Simulation summary

[PET-OMat-S (machine-learned potential)] Heusler TiCo2Sn [Fm-3m]: ΔH_f = -0.38 eV/atom [observed: formation enthalpy -154 kJ/mol (powder, 298 K, high-temperature direct synthesis calorimetry)]
[revTPSS] rhombohedral B₄NPSb₂ [R3m, #160] (remark: doubtful: it includes the strain energy of another functional's geometry): ΔH_f = 0.49 eV/atom
[PBEsol] hexagonal VS [P6₃mc, #186]: ΔH_f = -0.51 eV/atom [observed: VS (B8, P63/mmc): formation enthalpy -188 kJ/mol (298 K)]
[vdW-DF-C09] rhombohedral Ag₂MoBr₆ [R-3, #148] (remark: doubtful: it includes the strain energy of another functional's geometry): ΔH_f = -0.78 eV/atom
[SCAN] cubic LiSbF₆ [Fm-3m, #225] (remark: doubtful: it includes the strain energy of another functional's geometry): ΔH_f = -2.70 eV/atom
[mBEEF] KAsTe3 [Immm] (remark: doubtful: it includes the strain energy of another functional's geometry): ΔH_f = -0.28 eV/atom
[MACE-MPA-0 (machine-learned potential)] hexagonal Ni₁₀CuPd [P-6m2, #187]: ΔH_f = 0.06 eV/atom
[r2SCAN] cubic Ca₂AlNbO₆ [Fm-3m, #225]: ΔH_f = -3.29 eV/atom
[PBEsol] trigonal Nb₃Mn₅Co₃Zn [P3m1, #156]: ΔH_f = -0.18 eV/atom
[MS-PBEl] tetragonal Sr₄Sc₂C [I4₁/amd, #141] (remark: doubtful: it includes the strain energy of another functional's geometry): ΔH_f = 0.53 eV/atom
[MACE-MPA-0 (machine-learned potential)] tetragonal SnSbO₄ [I-4m2, #119]: ΔH_f = -1.55 eV/atom
[r2SCAN] tetragonal Nb₂Ru₃ [I4/mmm, #139]: ΔH_f = -0.19 eV/atom
[HSE06] cubic Rb₂InBiBr₆ [Fm-3m, #225]: ΔH_f = -1.27 eV/atom
[PBEsol] orthorhombic Co₂B [Fddd, #70]: ΔH_f = -0.31 eV/atom
[mBEEF] orthorhombic Fr₃CsBrCl₃ [Amm2, #38]: ΔH_f = -2.17 eV/atom
[AM05] tetragonal MgLa₂CoCd [P4/mmm, #123]: ΔH_f = -0.08 eV/atom